BLYP predicts that PdPtSbBi(11-20) surface (P3m1) (6.3-Å-thick slab) has a calculated bandgap of 0.00 eV.

RPBE predicts that MoWO6 (P4mm) (remark: doubtful: it relaxed to a cell whose proportions differ from the given one's by over 8%) has a calculated bandgap of 0.06 eV.

hybrid DFT (HSE06) predicts that a 2D sheet of In4Te2SeS has a calculated bandgap of 1.77 eV.

HSE06@PBE gives InTlS2 (I222) a calculated bandgap of 1.04 eV. In the lab, InTlS2 (C2/c) shows a band gap of 2.2 eV (indirect).

DFT (LDA) gives a (10-10) film of ZrN (about 8 Å thick, with Hf for the outermost Zr) a calculated bandgap of 0.00 eV.

GW (G0W0 from PBE) predicts that ordered Al0.25Ga0.75N (P-43m) has a calculated bandgap of 3.66 eV. Measurements on Al0.25Ga0.75N (alloy) find an optical gap of 4.2 eV (film, nanostructure, 10 K, approximate absorption edge, waveguide layer in GaN quantum dot heterostructure, photoluminescence excitation).

HSE06@PBE predicts that Al4As3F3(010) surface (Cm) (4.0-Å-thick slab) has a calculated bandgap of 3.12 eV.

PBE0@PBE predicts that BN (P-6m2) has a calculated bandgap of 6.42 eV. Experiment gives it an optical gap of 6.04 eV (deep-UV cryogenic micro-photoluminescence of the exciton).

DFT (PBE) gives monoclinic TaLaO4(001) surface (7.6-Å-thick slab) a calculated bandgap of 4.07 eV.

DFT (PBEsol) predicts that rock-salt InP(001) surface (Fm-3m) (13.6-Å-thick slab) has a calculated bandgap of 0.00 eV. As measured, bulk InP (sphalerite, F-43m) has a band gap of 1.35 eV (at Γ).

hybrid DFT (HSE06) gives ordered Al0.75Ga0.25As (P-43m) a calculated bandgap of 1.92 eV. In experiments on Al0.75Ga0.25As (alloy, F-43m), the band gap is 2.0 eV (300 K, indirect, Schottky barrier photoresponse).

DFT (LDA) predicts that ordered Hg0.8Zn0.2Te(11-20) surface (R3m) (4.5-Å-thick slab) has a calculated bandgap of 1.61 eV.

DFT (PBEsol) gives MoVW2ScHf (Cm) a calculated bandgap of 0.00 eV.

DFT (PBE) gives CuSr2O3(001) surface (Immm) (6.4-Å-thick slab) a calculated bandgap of 0.00 eV. Experiment gives bulk CuSr2O3 (Immm) an optical gap of 1.5 eV (roughly, the absorption edge, at an unstated temperature).

HSEsol predicts that a sheet of ZrTiSeS3O2 has a calculated bandgap of 1.58 eV.

hybrid DFT (HSE06) gives half-Heusler BiPtGd a calculated bandgap of 0.00 eV.